DFT results

Compound & Symmetry & Functional & Volume per atom [Å³ per atom] & measured \\
\hline
Ag$_{6}$SiSb & No. 25 & PBE & 19 & - \\
SnCuAgSe$_{3}$ & No. 8 & PET-MAD-S 1.6 (machine-learned potential) & 25 & - \\
Sn$_{2}$Cu$_{2}$La & No. 129 & PBE & 22 & volume = 20.94 Å³/atom (diffraction) \\
Al$_{5}$Ni$_{2}$CoRh$_{2}$ & No. 12 & PBEsol & 12 & - \\
fluorite-type Sn$_{2}$Pt & - & WC & 23 & volume = 22.19 Å³/atom (diffraction) \\
3C-SiC & F-43m & PBE & 11 & volume = 10.35 Å³/atom (diffraction) \\
TiHfPb$_{2}$O$_{6}$ & No. 123 & PBEsol & 13 & - \\
Janus SnSSe & - & PET-OMat-S+D3(BJ) (machine-learned potential) & 24 & - \\
Nb$_{2}$Hf & No. 164 & PET-OMAD-S (machine-learned potential) & 19 & - \\
ZrSn2SiO8 & Cm & rigid-ion Morse (force field) & 28 & - \\
AcOBr & No. 129 & MACE-MPA-0+D3(BJ) (machine-learned potential) & 22 & volume = 22.62 Å³/atom (diffraction) \\
TaWGe$_{2}$Si$_{2}$ & No. 22 & PBEsol & 15 & - \\
ordered In$_{0.75}$Ga$_{0.25}$P & No. 8 & MACE-MPA-0 (machine-learned potential) & 25 & - \\
SrKCO$_{3}$F & No. 187 & r²SCAN+D3(BJ)-ATM & 16 & volume = 16.07 Å³/atom (293 K, diffraction) \\
TiGeO$_{4}$ & No. 109 & rigid-ion Morse (force field) & 10 & - \\
Zr$_{2}$CN & No. 166 & PET-MAD-S 1.6 (machine-learned potential) & 13 & - \\